HSE06 hybrid DFT run on AuLaSO2 (space group P21, no. 4), -3.6% biaxial strain in the (001) plane finished: lowest zone-center optical phonon frequency (negative if imaginary) = 49.38 cm⁻¹
HSE06 hybrid DFT run on Co2Ru2YLaB4 (space group C222, no. 21) finished: lowest zone-center optical phonon frequency (negative if imaginary) = 113.3 cm⁻¹
r2SCAN meta-GGA run on W7Cr2V3 (space group Immm, no. 71), +1.2% biaxial strain in the (100) plane finished: lowest zone-center optical phonon frequency (negative if imaginary) = 118.5 cm⁻¹
r2SCAN meta-GGA run on ZnFr2F5 (space group P4/mmm, no. 123), -2% uniaxial strain along [110] finished: lowest zone-center optical phonon frequency (negative if imaginary) = 42.92 cm⁻¹
HSE06 hybrid DFT run on ordered Cd0.6Zn0.4S0.8Se0.2 (space group R3m, no. 160), -0.5% uniaxial strain along [11-20] finished: lowest zone-center optical phonon frequency (negative if imaginary) = 29.17 cm⁻¹
DFT (PBEsol) run on InGa3NAs3 (space group Pm) finished: lowest zone-center optical phonon frequency (negative if imaginary) = 52.35 cm⁻¹
HSE06 hybrid DFT run on CuAg2Mo2 (space group I4mm, no. 107), +2.4% uniaxial strain along [001] finished: lowest zone-center optical phonon frequency (negative if imaginary) = 69.07 cm⁻¹
r2SCAN meta-GGA run on Al2GaN3 (space group Imm2, no. 44), at 10 GPa finished: lowest zone-center optical phonon frequency (negative if imaginary) = 220.6 cm⁻¹, mean high-frequency relative permittivity = 4.515, long-wavelength index of refraction (isotropic average) = 2.125; vs experiment: Al2GaN3 (alloy, P63mc): refractive index = 2.176 (film, in the basal plane, prism coupling at 632.8 nm)
r2SCAN meta-GGA run on barium thiosilicate (space group Ama2, no. 40) finished: lowest zone-center optical phonon frequency (negative if imaginary) = 37.32 cm⁻¹, mean high-frequency relative permittivity = 4.310, long-wavelength index of refraction (isotropic average) = 2.076
HSE06 hybrid DFT run on ZnPtGe4N4 (space group P42/mcm, no. 132) (remark: doubtful: two programs disagree under PBEsol) finished: lowest zone-center optical phonon frequency (negative if imaginary) = -73.47 cm⁻¹
PET-OMAD-S (machine-learned potential) run on ordered GeS0.8Se0.2 (space group R-3m, no. 166) finished: lowest zone-center optical phonon frequency (negative if imaginary) = -86.70 cm⁻¹
r2SCAN meta-GGA run on Au3Ni (space group P4/mmm, no. 123), -1.5% biaxial strain in the (001) plane finished: lowest zone-center optical phonon frequency (negative if imaginary) = 63.05 cm⁻¹
DFT (PBEsol) run on C16 NiZr2 finished: lowest zone-center optical phonon frequency (negative if imaginary) = 125.3 cm⁻¹
r2SCAN meta-GGA run on La2O3 (space group R-3) finished: lowest zone-center optical phonon frequency (negative if imaginary) = 96.90 cm⁻¹, average κL at 300 K = 4.811 W/m-K, lattice thermal conductivity κ⊥ (normal to c) at 300 K = 5.517 W/m-K, κph ∥ c at 300 K = 3.400 W/m-K, Tr(κL)/3 at 300 K with zero isotopic mass variance = 4.812 W/m-K
PET-OMAD-S (machine-learned potential) run on MgCd2S2Te (space group Imm2, no. 44) finished: lowest zone-center optical phonon frequency (negative if imaginary) = 42.82 cm⁻¹, average κL at 300 K = 4.972 W/m-K, Tr(κL)/3 at 300 K with zero isotopic mass variance = 5.101 W/m-K
DFT (PBEsol) run on Hg2Cd2Mg2TeS5 (space group C2, no. 5), -3% uniaxial strain along [010] finished: lowest zone-center optical phonon frequency (negative if imaginary) = 20.81 cm⁻¹
SOGGA run on NiPtGeSi (space group Pmm2, no. 25), at 5 GPa finished: lowest zone-center optical phonon frequency (negative if imaginary) = 141.4 cm⁻¹
DFT (PBEsol) run on ordered InTe0.5S0.5 (space group R3m, no. 160) finished: lowest zone-center optical phonon frequency (negative if imaginary) = 69.79 cm⁻¹
PET-MAD-S 1.6 (machine-learned potential) run on In6Si5 (space group R-3c, no. 167) finished: lowest zone-center optical phonon frequency (negative if imaginary) = 47.85 cm⁻¹
r2SCAN meta-GGA run on ordered CaAuP0.5Sb0.5 (space group P3m1, no. 156), at 1 GPa finished: lowest zone-center optical phonon frequency (negative if imaginary) = 51.73 cm⁻¹
PET-OMat-S+D3(BJ) (machine-learned potential) run on δ-gallium(II) selenide (space group P63mc, no. 186), +1% uniaxial strain along [1-100] finished: lowest zone-center optical phonon frequency (negative if imaginary) = 12.40 cm⁻¹
DFT (PBEsol) run on PdSbAs (space group Pmn21, no. 31) finished: lowest zone-center optical phonon frequency (negative if imaginary) = 78.83 cm⁻¹
DFT (PBEsol) run on ZnSnAsSb (space group Cc) finished: lowest zone-center optical phonon frequency (negative if imaginary) = 49.49 cm⁻¹
DFT (PBEsol) run on MnCo2Sn (space group Fm-3m), +3% biaxial strain in the (001) plane, other dimensions held finished: lowest zone-center optical phonon frequency (negative if imaginary) = 180.1 cm⁻¹
DFT (PBEsol) run on PtRuMoTa (space group Ama2, no. 40) finished: lowest zone-center optical phonon frequency (negative if imaginary) = 49.03 cm⁻¹
DFT (PBEsol) run on ScAlN2 (space group P3m1), at 10 GPa finished: lowest zone-center optical phonon frequency (negative if imaginary) = 123.1 cm⁻¹, average κL at 300 K = 27.87 W/m-K, lattice thermal conductivity κ⊥ (normal to c) at 300 K = 20.85 W/m-K, κph ∥ c at 300 K = 41.90 W/m-K, Tr(κL)/3 at 300 K with zero isotopic mass variance = 27.88 W/m-K
DFT (PBEsol) run on LiAlO2 (space group P3m1) finished: lowest zone-center optical phonon frequency (negative if imaginary) = 263.5 cm⁻¹, average κL at 300 K = 27.59 W/m-K, lattice thermal conductivity κ⊥ (normal to c) at 300 K = 34.10 W/m-K, κph ∥ c at 300 K = 14.59 W/m-K, Tr(κL)/3 at 300 K with zero isotopic mass variance = 28.37 W/m-K; vs experiment: LiAlO2 (P41212): thermal conductivity = 13.5 W/(m K) (300 K, experimental value quoted from Ortiz et al.)
DFT (PBEsol) run on Heusler AlCo2Ta, -2.25% uniaxial strain along [110] finished: lowest zone-center optical phonon frequency (negative if imaginary) = 196.1 cm⁻¹
HSE06 hybrid DFT run on ordered Mg0.25Cd0.5Zn0.25O (space group R3m, no. 160), +5.4% shear strain between [0001] and [11-20] finished: lowest zone-center optical phonon frequency (negative if imaginary) = 32.30 cm⁻¹
DFT (PBEsol) run on InAgAu2 (space group C2/m, no. 12) finished: lowest zone-center optical phonon frequency (negative if imaginary) = 62.63 cm⁻¹, λ = 0.418, electron mean free path at 300 K = 12.33 nm
GFN1-xTB (tight binding) run on 3R-MoS2 (space group R3m), +3% uniaxial strain along [11-20] (remark: doubtful: it relaxed to a cell whose proportions differ from the given one's by over 8%) finished: lowest zone-center optical phonon frequency (negative if imaginary) = 230.0 cm⁻¹
PET-OMat-S (machine-learned potential) run on Au2VTi5 (space group P-4m2, no. 115) finished: lowest zone-center optical phonon frequency (negative if imaginary) = 98.24 cm⁻¹